Calculated properties

## Ta3WAl12 (Immm)
DFT-r2SCAN results
volume per atom: 15.4 Å^3/atom

## triclinic Hg2Ag3LiSi2Se8 (P1)
DFT-PBEsol results
volume per atom: 24.8 Å^3/atom

## hexagonal TlBr (P6_3/mmc)
PET-OMAD-S (machine-learned potential) results
volume per atom: 35.0 Å^3/atom
measured: TlBr (Pm-3m): volume = 31.52 Å³/atom (diffraction)

## orthorhombic Si2CSn (Ama2)
DFT-PBEsol results
volume per atom: 17.1 Å^3/atom

## rhombohedral LaBiO3 (R3c)
DFT-r2SCAN results
volume per atom: 17.0 Å^3/atom

## orthorhombic BiNbZr6 (Amm2)
PET-OMat-S (machine-learned potential) results
volume per atom: 22.6 Å^3/atom

## 1T-SiTe2
SCAN+rVV10 results
volume per atom: 28.0 Å^3/atom

## NbMo2SSe5 (Cm)
rev-vdW-DF2 results
volume per atom: 20.3 Å^3/atom

## orthorhombic Co6V2MnGe3 (Immm)
DFT-PBEsol results
volume per atom: 11.5 Å^3/atom

## monoclinic ordered Cs1.5Na0.5AuAs (Pm)
SevenNet-l3i5 (machine-learned potential) results
volume per atom: 37.7 Å^3/atom

## orthorhombic CuPd2Ni2 (Cmcm)
BEEF-vdW results
volume per atom: 13.3 Å^3/atom

## monoclinic ordered Mg0.25Hg0.25Zn0.5Te0.25Se0.75 (Cm)
PET-OMat-S+D3(BJ) (machine-learned potential) results
volume per atom: 26.4 Å^3/atom

## hexagonal Nb2CSi (P6_3/mmc)
PET-OMAD-S (machine-learned potential) results
volume per atom: 13.7 Å^3/atom

## KNaTa2O6 (P4/mmm)
DFT-HSE06 results
volume per atom: 12.5 Å^3/atom

## tetragonal Al5AgTi4 (P4/mmm)
DFT-r2SCAN results
volume per atom: 16.1 Å^3/atom

## orthorhombic SrBF5 (Amm2)
DFT-PBEsol results
volume per atom: 12.3 Å^3/atom